At the r²SCANh level, TiW3O8 in P63mc shows a V/N of 11.4 Å^3/atom.
According to DFT (r2SCAN), cubic C3 O1 Sc3 Zr1 in No. 221 has a V/N of 12.4 Å^3/atom.
According to DFT (r2SCAN), Rb6GaP2 in Ibam has a V/N of 53.3 Å^3/atom.
According to DFT (r2SCAN), trigonal Ag1 Al3 O12 Si3 Tl2 in No. 143 has a V/N of 14.5 Å^3/atom.
As measured, CdSe (P63mc) has a volume of 28.05 Å³/atom (diffraction). At the r²SCAN+rVV10 level, zinc-blende CdSe in No. 216 shows a V/N of 28.4 Å^3/atom.
According to r²SCAN+U, rhombohedral Ba7 Fe2 Na1 Nb3 O24 Ti3 in No. 160 has a V/N of 13.1 Å^3/atom.
According to DFT (r2SCAN), trigonal calcium aluminum arsenide (CaAl4As4) in No. 164 has a V/N of 23.2 Å^3/atom.
According to DFT (r2SCAN), Cu2V6O15 in P-1 has a V/N of 11.6 Å^3/atom.